Simulation summary

crystal & space group & theory & result & expt. \\
\hline
Bi$_2$O$_2$S & Pnnm & r²SCAN & cell parameter a 3.921 Å; cell parameter along the b axis 11.96 Å; lattice constant c 3.849 Å; theoretical density 8.865 g/cc; mean nearest-neighbour (NN) spacing 2.368 Å & a = 3.874 Å (X-ray diffraction, on the paper's own axes) \\
Ba$_2$BiKO$_5$ & Immm & r²SCAN & cell parameter a 4.280 Å; cell parameter along the b axis 6.479 Å; lattice constant c 12.22 Å; theoretical density 5.907 g/cc; mean nearest-neighbour (NN) spacing 2.338 Å; shortest K nearest-neighbour distance 3.208 Å & - \\
B4 OZn & - & r²SCAN & cell parameter a 3.243 Å; lattice constant c 5.219 Å; theoretical density 5.685 g/cc; mean nearest-neighbour (NN) spacing 1.975 Å; average distance between Zn and its 4 nearest neighbours 1.977 Å & a = 3.249, c = 5.207 Å (wurtzite, 300 K), density 5.6 g/cm³ (pigment) \\
BeCl2 & I-42d & r²SCAN & cell parameter a 5.271 Å; lattice constant c 8.962 Å; theoretical density 2.132 g/cc; mean nearest-neighbour (NN) spacing 2.036 Å & BeCl2 (α): density 1.9 g/cm³ \\